Crystal & Space group & Case & Method & Remark & Result & experiment \\
\hline
2H-SiC & P63mc & started as wurtzite & revPBE & doubtful: it includes the strain energy of another functional's geometry & energy relative to the P3m1 structure 3.53 meV/atom & - \\
α-tin selenide & - & biaxial ε∥ = +2.4%, (100) plane & rev-vdW-DF2 & - & longest distance from Sn to its first shell of neighbours 2.844 Å; strain normal to the (100) plane -1.143 % & - \\
Ge1 P2 Te4 & I4̄m2 & - & PET-OMat-S (machine-learned potential) & without LO-TO splitting & top optical phonon 162 cm-1 & - \\
La3Pt & P63/mmc & - & r²SCAN & doubtful: it includes the strain energy of another functional's geometry & energy of formation -0.45 eV/atom & - \\
LuLaRu6Si4 & P6/mmm & at 3 GPa & GGA-PBE & - & density of states within about 0.4 eV of the Fermi level 0.794 states/eV per atom & - \\
ordered InP₀.₅As₀.₅ & P4̄m2 & +2% equibiaxial strain in (110), other strain components zero & PET-OMAD-S (machine-learned potential) & without LO-TO splitting & top optical phonon 280 cm-1 & - \\
S2 Se1 Zn3 & P3m1 & +3.6% equibiaxial strain in (0001), other strain components zero & Stillinger-Weber (force field) & - & energy relative to the unstrained cell 30.27 meV/atom; mean in-plane stress, positive in tension 6.154 GPa & - \\
Bi2 Fe1 O6 Sc1 & R3 & biaxial ε∥ = +1%, (0001) plane & PBE+U & - & largest spin moment on one atom 4.128 μB & - \\
ordered GaTe₀.₂₅Se₀.₅S₀.₂₅ & P3m1 & - & r²SCAN & - & mean electron mass 0.15 m_e & - \\
ordered CsPbCl₁.₅Br₁.₅ & Cm & biaxial ε∥ = +1.6%, (100) plane & PET-OMAD-S+D3(BJ) (machine-learned potential) & - & energy relative to the unstrained cell 1.623 meV/atom; mean in-plane stress, positive in tension 0.444 GPa & - \\
Re1 S1 Se1 & P3̄m1 & biaxial ε∥ = +3%, (0001) plane & GGA-PBE & - & density of states within about 0.2 eV of the Fermi level 1.121 states/eV per atom & - \\
ferroelectric orthorhombic hafnium oxide & - & - & GGA-PBE & - & energy of formation -3.59 eV/atom & HfO2 (phase not stated): formation enthalpy = -271.5 kcal/mol (298 K) \\
WVAs2Cl2 & P-6m2 & at 6 GPa & GGA-PBE & - & density of states within about 0.2 eV of the Fermi level 0.581 states/eV per atom & - \\
Ba1 Bi1 Mn1 Sb1 & I4/mmm & - & HSE & - & largest spin moment on one atom 4.348 μB & - \\
F3 N3 Pb2 Sn2 & Pmmm & - & GGA-PBE & without LO-TO splitting & top optical phonon 737 cm-1 & - \\
N2 Ta1 Ti1 & P3̄m1 & - & GGA-PBE & - & bulk modulus 288 GPa & - \\
Al3 Cu3 Mo1 W1 & Pmm2 & -0.8% axial strain in the [100] direction & GGA-PBE & - & lattice constant a 3.670 Å; lattice constant b 3.722 Å; lattice constant c 8.240 Å; density 8.134 g/cm³; mean distance to the nearest neighbour 2.614 Å; shortest distance from Al to its first shell of neighbours 2.614 Å & - \\
ordered Ga₁.₅Al₀.₅S₃ & R3 & - & GGA-PBEsol & - & elastic constant C13 55.25 GPa; elastic constant C33 163.9 GPa; elastic constant C44 27.46 GPa; Poisson's ratio (Hill average) 0.330; longitudinal speed of sound in a polycrystal 6.029 km/s; transverse speed of sound in a polycrystal 3.035 km/s & - \\
Pb3Ge5 & P3m1 & - & LDA & - & density of states within about 0.2 eV of the Fermi level 0.354 states/eV per atom & - \\
O4 W1 Zr1 & P2/c & - & GGA-PBE & - & volume 13.7 Å³/atom & - \\
Fe2 Mn1 & Fmmm & biaxial ε∥ = -4.5%, (001) plane & r²SCAN & - & net moment 1.82 μB/atom & - \\
cubic CsSnBr3 & Pm-3m & +1% uniaxial strain along [110] & PET-OMat-S (machine-learned potential) & without LO-TO splitting & top optical phonon 55 cm-1 & - \\
AgAlPt2F12 & P-1 & - & HSE & - & calculated smallest direct gap 2.886 eV & - \\
ordered Ta₀.₅Nb₀.₅N & Imm2 & - & GGA-PBEsol & - & density of states within about 0.2 eV of the Fermi level 0.081 states/eV per atom & - \\
ordered W₀.₅Mo₀.₅S₂ & - & two-dimensional (2D) nanosheet, uniaxial ε = +2% along the shortest lattice translation & HSE06@PBE & - & electron affinity 3.72 eV & - \\
Ge1 Mg2 S1 Se6 & - & two-dimensional (2D) nanosheet & GGA-PBE & - & hole mass (harmonic mean over directions) 0.626 m_e & - \\
Co4 Hf4 Si7 & I4/mmm & +1% axial strain in the [001] direction & MACE-MPA-0 (machine-learned potential) & - & volume 13.9 Å³/atom & - \\
CuSe2NbO7 & Cmcm & - & r2SCAN+D3(BJ) & - & volume 13.1 Å³/atom & - \\
niobium nitride & I4₁md & - & GGA-PBE & - & bulk modulus 314 GPa & NbN (hexagonal epsilon-NbN, P63/mmc): bulk modulus = 373.3 GPa (ceramic, 300 K, ultrasonic interferometry) \\
TaWC2 & Pmm2 & -1% biaxial strain in the (001) plane & rSCAN & - & calculated band gap 0.00 eV & - \\
Fe1 Na1 O6 Sn2 & C2/c & - & r²SCAN & not the ground state & mean electron mass 2.18 m_e & - \\
Li2PNbS6 & R3 & +2% uniaxial strain along [1-100], other dimensions held & PBE0@PBE & - & calculated smallest direct gap 2.416 eV & - \\